Simulation summary

hexagonal Hf2S [P6_3/mmc], substitutional N impurity at the S site (NS), site fraction 1/8; DFT (PBE); substitution energy E_sub: 0.83 eV
gamma′-TiNi3; PET-OMat-S (machine-learned potential); cell volume per atom: 11.7 A^3/atom [measured: TiNi3 (P63/mmc): volume = 11.67 Å³/atom (diffraction)]
monoclinic LaYNb2O8 [P2]; DFT (r2SCAN); m_h* (harmonic average over directions): 1.952 m_e; mixing enthalpy with respect to P2/c YNbO4 and P2/c LaNbO4: 13.21 meV/atom
CoCuAl2 [P4/mmm], (110) surface, 12.2 Å film; DFT (PBE); avg. NN distance r_NN: 2.474 Å; film thickness measured between the outermost atomic centers: 10.36 Å; smallest interatomic separation: 2.389 Å
tetragonal BaAl2Te4 (100) surface [I422], 16.9 Å thick film; DFT (PBEsol); avg. NN distance r_NN: 2.760 Å; film thickness measured between the outermost atomic centers: 15.67 Å; smallest interatomic separation: 2.622 Å
trigonal GaSb [P3m1], substitutional Mg impurity at the Ga site (MgGa), site fraction 1/18; DFT (PBEsol) (remark: doubtful); substitution energy E_sub: 0.09 eV
orthorhombic TiPtSi2 [Pmc2_1]; DFT (PBE); compression modulus: 148 GPa
α-Li3N (11-20) surface, 12.6 Å thick film; HSE06@PBE; valence band maximum below the vacuum level: 4.38 eV
monoclinic CoCu (100) surface [C2/m], 14.4 Å thick film; MACE-MPA-0 (machine-learned potential); specific surface energy: 1.57 J/m²
rhombohedral Ba2N [R-3m]; DFT (PBEsol); cell volume per atom: 33.6 A^3/atom [measured: volume = 35.03 Å³/atom (293 K, diffraction)]
trigonal AgGaO2 (11-20) surface [P3m1], 4.8 Å thick film; DFT (PBE) (remark: doubtful: the cells may differ in a second way, such as a distortion that only some of them made, so their differences needn't come from the stated change); specific surface energy: 0.16 J/m²
rhombohedral Sn3S2Se4 [R3], nanosheet, 2L; HSE06@PBE (remark: doubtful); conduction band minimum below the vacuum level: 5.21 eV
monoclinic Ga2PAs (100) surface [C2/m], 13.1 Å thick film; DFT (PBE); avg. NN distance r_NN: 2.395 Å; film thickness measured between the outermost atomic centers: 11.68 Å; smallest interatomic separation: 2.238 Å
VNbS4, nanosheet; DFT (PBEsol) (remark: doubtful); vacuum work function: 5.55 eV
orthorhombic Co4Pt3Pd [Cmmm]; DFT (PBEsol); mean density of states in a window of roughly ±0.4 eV centred on E_F: 1.198 states/eV per atom; spin polarisation of the electronic states near the Fermi level: -58.70 %; maximum local spin moment: 1.831 μB
Ga2TeSe [R3m], sheet, 4 layers; HSE06@PBE; theoretical minimum direct band gap: 0.998 eV [measured: GaTe0.5Se0.5 (alloy, monoclinic, C2/m): band gap = 1.8 eV (nanostructure, photoluminescence)]
InAs, (110) film, about 9 Å thick, with P for the outermost As; HSE06@PBE; theoretical minimum direct band gap: 1.425 eV
orthorhombic HfNiGeSi [Pmn2_1]; MACE-MPA-0 (machine-learned potential); compression modulus: 97 GPa
trigonal GeSi2C2Sn [P3m1]; DFT (PBE); mean density of states in a window of roughly ±0.4 eV centred on E_F: 0.116 states/eV per atom
monoclinic TaNbMo4P6 [Cm]; DFT (r2SCAN); mean density of states in a window of roughly ±0.4 eV centred on E_F: 0.426 states/eV per atom
TiSnS4 [P3m1]; PBE+D3(BJ); unit-cell parameter a: 3.530 Å; unit cell dimension c: 11.48 Å
Zr2TeSe3, sheet; hybrid DFT (HSE06) (remark: doubtful: the step to a band edge, which was taken from another method's bands, may not hold here); conduction band minimum below the vacuum level: 4.94 eV
orthorhombic TaV2Mn3Sn2 [Amm2]; LAK (remark: doubtful: it includes the strain energy of another functional's geometry); mixing enthalpy with respect to P-6m2 V3Mn3Sn2 and P-6m2 Ta3Mn3Sn2: -30.18 meV/atom
rhombohedral CoNiSi4 [R-3m], substitutional Cu impurity at the Ni site (CuNi), site fraction 1/4; optB88-vdW; mean density of states in a window of roughly ±0.4 eV centred on E_F: 0.196 states/eV per atom
triclinic Ga5SbP3As [P1]; DFT (PBE); density ρ: 4.611 g/cm^3; avg. NN distance r_NN: 2.425 Å; unit-cell parameter a: 5.692 Å; b-axis lattice constant: 6.957 Å; unit cell dimension c: 6.969 Å; average distance between P and its 4 nearest neighbours: 2.403 Å
GeSiN2O [P1], neutral N vacancy (next to 2 Ge and 1 Si), 30-atom cell, from the pure elements; MACE-MPA-0 (machine-learned potential); defect formation enthalpy ΔH_f: 2.72 eV
tetragonal LaMnSi (100) surface [P4/nmm], 8.0 Å thick film; DFT (PBEsol); mean density of states in a window of roughly ±0.2 eV centred on E_F: 0.972 states/eV per atom; spin polarisation of the electronic states near the Fermi level: 1.09 %; maximum local spin moment: 1.305 μB
Mo2S3Se [C2/m]; DFT (r2SCAN) (remark: doubtful: it includes the strain energy of another functional's geometry); E_form: -0.91 eV/atom
trigonal Zn3S2Se (11-20) surface [P3m1], 5.8 Å thick film; PBE+D3(BJ); theoretical minimum direct band gap: 2.339 eV
SnSiC2 [P-4m2]; DFT-LDA; cell volume per atom: 12.5 A^3/atom
hexagonal Co2CuAg [P-6m2]; MACE-MPA-0 (machine-learned potential); E_form: 0.35 eV/atom
orthorhombic Na2Ge2Se5 [Cmcm], substitutional P impurity at the Se site (PSe) (site 2 of 5), site fraction 1/20; DFT (PBEsol); unit-cell parameter a: 13.55 Å; b-axis lattice constant: 13.28 Å; unit cell dimension c: 10.57 Å; mean distance between the dopant and the closest atom: 2.251 Å; ΔV_atom/V_atom: -2.798 %